formula; space group; functional; result; lab value
Sc3CrO6; R-3; HSEsol; volume 11 Å³ per atom; -
Ti5Ge3; P63/mcm; DFT-r2SCAN; magnetic moment 0.0 μB per atom; -
zincblende AlAs; -; B3LYP; computed least direct gap 2.94 eV; smallest direct gap = 2.9 eV (zinc blende, photoresponse of surface barrier contact)
PdTe2; P-3m1; PBE+D3; "lattice constant a 4.050 Å; lattice constant c 5.037 Å"; a = 4.037, c = 5.132 Å (merenskyite)
Cu2ZnGeSe4; I-4; DFT-PBEsol; formation energy -0.3 eV per atom; -
cubic CdF2; -; MACE-MPA-0 (a learned potential that was trained on PBE), at its own relaxed structure and not DFT's; formation energy -2.2 eV per atom; formation enthalpy = -700 kJ/mol (298 K, thermochemical tables)
Bi2ZnB2O7; Pba2; HSE06+D3; computed band gap 3.7 eV; Bi2ZnB2O7 (phase not stated): band gap = 3.03 eV
ZrSiS; P4/nmm; DFT-r2SCAN; cohesive energy 5.79 eV per atom; -
Cr3C2; Pnma; revPBE+D3; magnetic moment 0.0 μB per atom; -
LiGaSe2; Pna21; optB86b-vdW; volume 24 Å³ per atom; volume = 22.98 Å³/atom (diffraction)
KEuGeS4; P21; DFT (LDA); volume 23 Å³ per atom; volume = 25.33 Å³/atom (167 K, diffraction)
Pb4V2O4(Se2O5)(SeO3)4; Fdd2; PBE0; "lattice constant a 12.225 Å; lattice constant b 25.807 Å; lattice constant c 13.434 Å"; a = 12.215, b = 25.029 Å (single crystal, 296 K, single-crystal X-ray diffraction, on the paper's own axes)
CuSiO3·H2O dioptase; -; r²SCAN, at 300 K with vibrations; volume 10 Å³ per atom; volume = 9.34 Å³/atom (diffraction)
B2 CsBr; -; r²SCAN+D3; "isotropic shear modulus 10.3 GPa; isotropic Young's modulus 25.6 GPa; isotropic Poisson's ratio 0.245; elastic constant C11 32.1 GPa; elastic constant C12 9.1 GPa; elastic constant C13 9.1 GPa"; shear modulus = 8.8 GPa (cubic, polycrystal, 293 K), Young's modulus = 22.3 GPa (polycrystal, 300 K, Hill average computed from single-crystal elastic constants), Poisson's ratio = 0.263 (CsCl type, single crystal, 286 K, Hill average of single-crystal constants, ultrasonic pulse), C11 = 30.63 GPa (CsCl type, single crystal, 298 K, adiabatic), C12 = 10.3 GPa (at 4.2 K, on a single crystal)
SrCd2Sb2; P-3m1; DFT-r2SCAN; "lattice constant a 4.750 Å; lattice constant c 7.878 Å"; a = 4.709, c = 7.822 Å (diffraction)
σ-Ta2Al; P42/mnm; optB88-vdW; volume 17 Å³ per atom; -